First-principles data

Crystal, Symmetry, System, measured, Theory, Result
GaIr3Se5, #4, no spin, -, r2SCAN+rVV10, density ρ 10.35 g/cm^3; cohesive energy Ec 4.78 eV atom⁻¹
MgInGaTe4, #160, -, -, r2SCAN+rVV10, net magnetic moment μ 0.0 μB/atom
LuAgIn, #189, -, -, r²SCAN, net magnetic moment μ 0.0 μB/atom
KAg2TaSe4, #40, -, -, r2SCAN+rVV10, ΔEf -0.7 eV atom⁻¹
SrCaCu, #62, -, -, r²SCAN, density ρ 3.08 g/cm^3; cohesive energy Ec 2.65 eV atom⁻¹; total density of states (TDOS) at EF 0.72 per eV per atom
Ag3Au5Se4, #1, -, -, GGA-PBEsol, density ρ 10.58 g/cm^3
Fe2OCl4, #2, -, -, r²SCAN, calculated minimum direct band gap 1.79 eV
NaBeSb, #194, -, -, "derived from diffusion Monte Carlo on cohesion (with LDA's fixed nodes, against r2SCAN)", downward DMC correction to the cohesive energy 0.16 eV atom⁻¹
Na3CuTe2, #72, -, -, HSE, calculated minimum direct band gap 2.00 eV
palladium thiophosphate (Pd3P2S8), #164, -, -, r2SCAN+rVV10, calculated minimum direct band gap 1.83 eV
La2Co3Si3, #129, -, -, r²SCAN, calculated VBM–CBM gap 0.0 eV
zirconium(IV) fluoride (ZrF4), #14, -, -, r2SCAN0, calculated VBM–CBM gap 9.2 eV
lanthanum tungsten nitride (LaWN3), #33, -, -, HSE, average volume per atom 13 Å³/atom
KBiFe2O5, #15, -, -, r2SCAN+U, ΔEf -1.6 eV atom⁻¹
CaMnNi4, #216, -, -, r²SCAN, site magnetic moment (max.) 4.21 μB; spontaneous magnetization 0.91 T; abs(P(EF)) 60 %; E(lowest non-FM order) − E(FM) 30 meV per magnetic atom
Cs3SrBr5, #15, compare: mixture, -, RPBE, V_RPBE 51.30 Å³/atom; ΔEf (RPBE) -1.923 eV atom⁻¹
glaserite-type K3YV2O8, -, -, -, an optimally tuned hybrid (PBE-based), tuned short-range exact-exchange mixing parameter 23.2 %; Wannier spread Ω of the orbital used for tuning 1.05 Å²
BaNiO2, Cmcm, -, volume = 15.58 Å³/atom (diffraction), PBE+U, average volume per atom 16 Å³/atom
CoN2O2F4, P-1, -, -, r2SCAN+U+rVV10, site magnetic moment (max.) 2.92 μB; spontaneous magnetization 0.32 T; abs(P(EF)) 100 %; E(lowest non-FM order) − E(FM) 32 meV per magnetic atom
Na3Fe2O6, C2/m, -, -, r²SCAN, density ρ 3.83 g/cm^3; formation energy ΔEcp relative to the most competing phases 38 meV per atom; cohesive energy Ec 4.26 eV atom⁻¹
TlAlAs2O6, P-3, -, -, r2SCAN+rVV10, net magnetic moment μ 0.0 μB/atom
CsOsWO6, #74, -, -, r²SCAN, average volume per atom 15 Å³/atom
Rb4N5S2(N3), #25, -, -, r2SCAN+rVV10, average volume per atom 23 Å³/atom
Y2Co7B3, P6/mmm, -, -, r²SCAN, ΔEf -0.3 eV atom⁻¹